First-principles data

spinel zinc cobaltite / r2SCAN+U / density ρ: 6.25 g/cm^3 / E_compound − E_competing phases: -47 meV per atom
4H-SiC, doped with 10^20.5 cm⁻³ Al, grown at 1725 °C with anion share 0.9 and 10^−1 bar of hydrogen / VASP (PBEsol) (remark: hydrogen from H2 or its compound with the anion, whichever gives it the lower chemical potential; in holes, at the solubility limit) / log10 doping limit (cm⁻³): 19.90
CuBS2 (I-42d) / HSE06 hybrid DFT / computed band-gap energy: 2.74 eV; vs measured: optical gap 3.61 eV (at an unstated temperature, by diffuse reflectance, on a powder)
BaMg2Bi2 (P-3m1) / HSE06 hybrid DFT / atomic volume: 34.2 Å³/atom; vs measured: volume 33.63 Å³/atom (diffraction)
Sr2Mg(BO3)2 (C2/m) / r2SCAN meta-GGA / net magnetic moment μ: 0.00 μ_B/atom
UCu₂Sn₂ (P4/nmm, tetragonal) / r2SCAN meta-GGA / net magnetic moment μ: 0.00 μ_B/atom
CsZr₂AsTe₂ (P3̄m1, trigonal) / r2SCAN meta-GGA / net magnetic moment μ: 0.00 μ_B/atom
(103) TlNi₂S₂ surface (I4/mmm, tetragonal), no spin / DFT (PBE) / vacuum work function: 4.40 eV
UIrGa (P-62m) / r2SCAN meta-GGA / net magnetic moment μ: 0.00 μ_B/atom; vs measured: saturation moment per atom 0.333 μB (Fe2P type, polycrystal, 4.2 K, spontaneous moment)
HgCd₂F₆ (P3̄m1, trigonal) / r2SCAN+rVV10 / separation ΔE between the top valence band and the next lower band at the hole band edge: 0.00 eV / minimum CB to CB+1 separation ΔE_min around the CBM: 2.48 eV / minimum energy spacing between the highest and second-highest valence bands near the band edge: 0.00 eV / absolute CBM offset between spin channels: 0.00 eV / absolute VBM offset between spin channels: 0.00 eV
AlHF₂ (Cc, monoclinic) / HSE06 hybrid DFT / computed min. direct gap: 6.91 eV
Li2TiMoO6 (R3), (01-15) surface / band alignment in G0W0 (on r2SCAN's bands) / G0W0 ionization potential: 8.34 eV / E_vac − E_CBM (G0W0, most stable face): 4.12 eV
GaGeSe (P-3m1) / r2SCAN+rVV10 / atomic volume: 24.0 Å³/atom
RbLuW₂O₈ (P3̄m1, trigonal) / DD-r2SCANH with spin-orbit coupling / computed band-gap energy: 8.22 eV
high-temperature hexagonal barium aluminum oxide / HSE06 hybrid DFT / computed band-gap energy: 5.61 eV; vs measured: BaAl2O4 (P63): band gap 5.8 eV (approximate)
Sc₂NF₃ (Pn3̄m, cubic) / r2SCAN meta-GGA / net magnetic moment μ: 0.00 μ_B/atom